Computed values

A (11-20) film of Al₄P₂S₃ (thickness: approx. 8 Å, indexing: ordered cell, substitution: Se for outermost S) was studied in GGA-PBE, where its E_vac − E_F equals 5.56 eV.

ZnCd₂S₂Se(100) [I4̄m2] (8.1-Å-thick slab) was studied in rev-vdW-DF2 (remark: doubtful: it includes the strain energy of another functional's geometry), where its surface energy σ equals 0.46 J/m2.

Within PET-OMat-S+D3(BJ) (machine-learned potential), In₄NP₂As [R3m] is found to have a G_H of 28.23 GPa, a VRH Young's modulus of 74.23 GPa, a second-order elastic constant C11 of 106.4 GPa, a second-order elastic constant C12 of 44.45 GPa, a second-order elastic constant C13 of 41.45 GPa and a second-order elastic constant C33 of 135.9 GPa.

Within HSE06@PBE, ZrGeTe₄(110) [Cmc2₁] (3.8-Å-thick slab) is found to have a theoretical energy band gap of 1.82 eV. In the lab, bulk ZrGeTe4 (Cmc21) shows a band gap of 0.5 eV (photoresponse onset).

Within vdW-DF, WGeSi(110) [I4mm] (9.2-Å-thick slab) (remark: doubtful) is found to have an electronic DOS in a window of about ±0.2 eV centered on the Fermi energy of 0.553 states/eV per atom.

GeBiSbSe₄ [R3m] was studied in DFT-LDA, where its theoretical E_g^dir equals 0.417 eV.

Within MACE-MPA-0 (machine-learned potential), V₂Nb₃TaN₆ [P3m1] is found to have a compression modulus of 331 GPa.

Within DFT-LDA, silicon(IV) oxide(010) [Pna2₁] (14.2-Å-thick slab) (remark: doubtful: it includes the strain energy of another functional's geometry) is found to have a surface energy σ of 2.08 J/m2. As measured, SiO2 (phase not stated) has a mean surface energy of 0.3 J/m².